First-principles data

γ-Si3N4, +3% [111] uniaxial strain by DFT (r2SCAN) → volume 8 Å³ per atom [experiment: unstrained Si3N4 (P63/m): volume 10.39 Å³/atom (200 K, diffraction)]